1. Zn₄InAlO₇ in P6₃/mmc: SevenNet-0 (machine-learned potential) ΔH_f -1.80 eV atom⁻¹
2. CdZnTeSe in R3m, +3.6% shear strain between [1-100] and [0001]: GLLB-SC directionally averaged hole effective mass (harmonic mean) 0.224 m₀
3. MnTe in P6₃/mmc, -1.5% biaxial strain in the (0001) plane: HSE03 (remark: doubtful: the result may owe much to the strain of another method's geometry) maximum atom-resolved spin moment 4.254 μ_B; vs observed: MnTe (P63/mmc): ordered moment = 4.62 μB (for Mn, at 2 K, by neutron diffraction, on a single crystal)
4. Ag₆ZnSi in Pmm2, +1.5% biaxial strain in the (001) plane: DFT (PBE) maximum distance from Zn to its first-shell neighbors 2.995 Å, lattice strain perpendicular to the (001) planes -1.418 %
5. Fe in I4/mmm: DFT (PBE) near-Fermi-level density of states (DOS, window half-width ≈ 0.4 eV) 1.268 states/eV per atom, maximum atom-resolved spin moment 1.562 μ_B; vs observed: Fe (γ (fcc), Fm-3m): ordered moment = 0.7 μB (for Fe, approximate, metastable γ-Fe at low temperature)
6. Cu₂ZnHfSe₄ in I4̄, +2% uniaxial strain along [001], other dimensions held: DFT (PBEsol) calculated band gap 0.98 eV
7. ScGa₃Al₄N₈ in Pm: PET-MAD-S 1.6 (machine-learned potential) Voigt–Reuss–Hill shear modulus 101.2 GPa, Young's modulus (Voigt–Reuss–Hill average) 257.9 GPa
8. MoP in I4₁md, on the lattice of TaP: DFT (PBEsol) Θ_D (elastic) 504.6 K; vs observed: unstrained MoP (hexagonal WC-type, P-6m2): Debye temperature = 573 K (single crystal, calorimetric, specific heat)
9. rock-salt AgCl in Fm3̄m: SCAN calculated band gap 1.34 eV; vs observed: band gap = 3.25 eV (rock salt, indirect)
10. CoAl₄ in I4/m: DFT (LDA) near-Fermi-level density of states (DOS, window half-width ≈ 0.2 eV) 0.477 states/eV per atom
11. InGaPAs in Pmm2, -0.5% biaxial strain in the (100) plane: PET-MAD-S 1.6+D3(BJ) (machine-learned potential) (remark: without LO-TO splitting) highest Γ-point phonon frequency 328 cm-1
12. SnS₂, ultrathin sheet: DFT (PBE) average in-plane Young's modulus of the sheet 65.93 N/m